Task: estimate the GGA-PBEsol result for NaYO2 (space group R-3m, no. 166).
Answer: mean atomic volume 13.7 Å^3/atom
Measurements on NaYO2 (C2/c) find a volume of 13.62 Å³/atom (diffraction).

Q: What does MACE-MPA-0 (machine-learned potential) give for Hf3ZrO8 (space group I-42m, no. 121) (-1% uniaxial strain along [001])?
A: The mean atomic volume is 11.3 Å^3/atom.

Task: estimate the optB88-vdW result for SnPtS4 (space group C2/m, no. 12).
Answer: harmonic average of the effective mass of holes over crystal directions 0.537 mₑ

Task: estimate the GGA-PBEsol result for Nb2CrCo3 (space group P63/mmc, no. 194).
Answer: lattice parameter a 4.785 Å, c 7.579 Å, calculated density 9.162 g/cm3 and average nearest-neighbor distance 2.476 Å

Task: estimate the SevenNet-l3i5 (machine-learned potential) result for Ta2Cu (space group P4/mmm, no. 123) (remark: doubtful: it relaxed to a cell whose proportions differ from the given one's by over 8%).
Answer: mean atomic volume 18.3 Å^3/atom

Q: What does RPBE give for Au2Na3Ag3Se4 (space group Cm, no. 8) (remark: doubtful)?
A: The harmonic average of the effective mass of holes over crystal directions is 0.427 mₑ.

Q: What does GGA-PBEsol give for FeTaO4 (space group F222)?
A: The ΔEf is -2.22 eV atom⁻¹.

Task: estimate the MACE-MPA-0 (machine-learned potential) result for Zn3S2Se (space group I-4m2).
Answer: mean atomic volume 21.3 Å^3/atom